DFT results

When IrRh4Al5 [P4/m, #83] is calculated with r2SCAN, the resistivity ρ at 300 K is 5.4 μΩ·cm.

We ran PBEsol on IrAgCu6 [P4/mmm] and found that its resistivity ρ at 300 K is 7.4 μΩ·cm.

We ran r2SCAN on NiTeSe [P3m1, #156] and found that its resistivity ρ at 300 K is 23.9 μΩ·cm.

We ran PBEsol on Hf4PdCu [P4/mmm] and found that its resistivity ρ at 300 K is 25.4 μΩ·cm.

When unstrained CoPdO2 (R-3m) is measured, the resistivity is 1070 μΩ cm (single crystal, along c, 300 K). We ran r2SCAN on palladium cobaltate [R-3m, #166] (at the lattice parameters of RhPdO2) and found that its resistivity ρ at 300 K is 17.4 μΩ·cm.

When TaNbTiN3 [Amm2] (on the lattice of TaNbVN3) is calculated with r2SCAN, the resistivity ρ at 300 K is 33.2 μΩ·cm.

When ScZnGaSi [Pmmm, #47] is calculated with PBEsol, the resistivity ρ at 300 K is 13.1 μΩ·cm.

When Ti2Nb3 [R-3m, #166] (at the lattice parameters of Ti2W3) is calculated with PBEsol, the resistivity ρ at 300 K is 47.3 μΩ·cm.

We ran PBEsol on HfPd3Zn2 [P4/mmm] (on the lattice of NbPd3Zn2) and found that its resistivity ρ at 300 K is 10.8 μΩ·cm.

In experiments on unstrained Ti (hcp, P63/mmc), the resistivity is 43.1 μΩ cm. We ran r2SCAN on α-titanium (ε = -2.4% along [1-100], all other strain components zero) and found that its resistivity ρ at 300 K is 45.8 μΩ·cm.

We ran PBEsol on ScCuIn [F-43m] (on the lattice of ScZnIn) and found that its resistivity ρ at 300 K is 53.4 μΩ·cm.

When ordered InTe0.5Se0.5 [P4mm, #99] is calculated with PBEsol, the resistivity ρ at 300 K is 34.0 μΩ·cm.

When Ni5SnSb [P4/mmm, #123] is calculated with PBEsol, the resistivity ρ at 300 K is 15.1 μΩ·cm.

We ran PBEsol on ZrAgPdAl [F-43m, #216] and found that its resistivity ρ at 300 K is 58.6 μΩ·cm.

We ran r2SCAN on Y2ZrNiCu2Al3 [Amm2, #38] and found that its resistivity ρ at 300 K is 58.6 μΩ·cm.

When ScRhGaAl4 [P4/mmm, #123] is calculated with PBEsol, the resistivity ρ at 300 K is 13.2 μΩ·cm.

When CaHfTiPt2 [I-4m2, #119] is calculated with PBEsol, the resistivity ρ at 300 K is 24.6 μΩ·cm.

We ran PBEsol on TaNbSi2C4 [P3m1, #156] and found that its resistivity ρ at 300 K is 108.4 μΩ·cm.

When Ti2TaC3 [Immm, #71] is calculated with PBEsol, the resistivity ρ at 300 K is 14.2 μΩ·cm.

We ran PBEsol on Ti2NiAl8 [P4/mmm, #123] and found that its resistivity ρ at 300 K is 26.0 μΩ·cm.

In the lab, TiC (Fm-3m) shows a resistivity of 70 μΩ cm (ceramic, 293 K). When B1 titanium carbide is calculated with r2SCAN, the resistivity ρ at 300 K is 11.8 μΩ·cm.

When Hf2RuZn [P4/mmm, #123] is calculated with r2SCAN, the resistivity ρ at 300 K is 24.9 μΩ·cm.

We ran PBEsol on Nb2Mo3N5 [P-6m2, #187] and found that its resistivity ρ at 300 K is 47.5 μΩ·cm.

When HfTa4NbC6 [P3m1, #156] is calculated with r2SCAN, the resistivity ρ at 300 K is 28.5 μΩ·cm.

We ran r2SCAN on Sc2Zn [I4/mmm] (on the lattice of Hf2Zn) and found that its resistivity ρ at 300 K is 75.3 μΩ·cm.

When Ca2AgZn3 [R-3m, #166] is calculated with r2SCAN, the resistivity ρ at 300 K is 14.6 μΩ·cm.

When Mo3W2Al [P4/mmm] is calculated with PBEsol, the resistivity ρ at 300 K is 44.2 μΩ·cm.

When TiMo3 [P4/mmm, #123] is calculated with r2SCAN, the resistivity ρ at 300 K is 7.8 μΩ·cm.

When Sr4SnP [P4/mmm] is calculated with r2SCAN, the resistivity ρ at 300 K is 49.3 μΩ·cm.

We ran PBEsol on Sc2LaSi6 [P6/mmm, #191] (remark: doubtful) and found that its resistivity ρ at 300 K is 47.7 μΩ·cm.

When La2RhPd [Amm2, #38] is calculated with r2SCAN, the resistivity ρ at 300 K is 31.4 μΩ·cm.

When HfTaVSi6 [P2, #3] is calculated with r2SCAN, the resistivity ρ at 300 K is 18.5 μΩ·cm.